{"formula": "monoclinic samarium oxycarbonate", "sg": "C2/c, no. 15", "xc": "r2SCAN", "modulus of rigidity (G) [GPa]": 61, "Young's modulus E [GPa]": 159}
{"formula": "Cu3In2AlTe6", "sg": "I-42d", "xc": "r2SCAN+rVV10", "modulus of rigidity (G) [GPa]": 23, "Young's modulus E [GPa]": 61}
{"formula": "tetragonal VTaN", "sg": "P4/nmm, no. 129", "xc": "r2SCAN", "modulus of rigidity (G) [GPa]": 162, "Young's modulus E [GPa]": 411}
{"formula": "tetragonal ordered Sn0.25Ge0.5Si0.25", "sg": "I-42d, no. 122", "xc": "PBEsol", "modulus of rigidity (G) [GPa]": 43, "Young's modulus E [GPa]": 107}
{"formula": "Y2IrAg", "sg": "Fm-3m", "xc": "r2SCAN", "modulus of rigidity (G) [GPa]": 34, "Young's modulus E [GPa]": 93}
{"formula": "cubic Re3WNb2Ta2", "sg": "Pn-3m, no. 224", "xc": "r2SCAN", "modulus of rigidity (G) [GPa]": 132, "Young's modulus E [GPa]": 342}
{"formula": "trigonal AlCuLi", "sg": "P3m1, no. 156", "xc": "PBEsol", "modulus of rigidity (G) [GPa]": 55, "Young's modulus E [GPa]": 134}
{"formula": "cubic bismuth telluride", "sg": "Fd-3m, no. 227", "xc": "r2SCAN+rVV10", "modulus of rigidity (G) [GPa]": 2, "Young's modulus E [GPa]": 5, "measured": "Bi2Te3 (R-3m): shear modulus = 18 GPa (polycrystal, 300 K, resonant ultrasound), Young's modulus = 47 GPa (polycrystal, 300 K, resonant ultrasound)"}
{"formula": "Hg3Ti6N4", "sg": "R-3m", "xc": "PBEsol", "modulus of rigidity (G) [GPa]": 90, "Young's modulus E [GPa]": 228}
{"formula": "BiCu2SbS4", "sg": "Pmn21", "xc": "r2SCAN+rVV10", "modulus of rigidity (G) [GPa]": 29, "Young's modulus E [GPa]": 75}
{"formula": "Ni4Zn2AlGe", "sg": "P4/mmm", "xc": "r2SCAN", "modulus of rigidity (G) [GPa]": 50, "Young's modulus E [GPa]": 138}
{"formula": "orthorhombic Mg4K3CsF12", "sg": "Cmcm, no. 63", "xc": "r2SCAN", "modulus of rigidity (G) [GPa]": 37, "Young's modulus E [GPa]": 93}